Calculated properties

1. triclinic C20H20F6O4PS8 (#2): r2SCAN+rVV10 theoretical band gap 0.00 eV
2. rhombohedral Th3N4 (trithorium tetranitride) (#166): DFT-HSE06 theoretical band gap 2.39 eV; vs experiment: band gap 1.7 eV
3. orthorhombic PdY4Ge3 (#25): DFT-HSE06 theoretical band gap 0.00 eV
4. Sc4MgCu2Au (R-3m): DFT-r2SCAN theoretical band gap 0.00 eV
5. orthorhombic SnRh5Hf2 (#55): DFT-r2SCAN theoretical band gap 0.00 eV
6. CaGd4O7 (P-1): DFT-r2SCAN theoretical band gap 4.09 eV
7. orthorhombic CdSrK2P2 (#26): DFT-HSE06 theoretical band gap 1.31 eV
8. rhombohedral Ga4NiCdO8 (#160): r2SCAN+U theoretical band gap 1.49 eV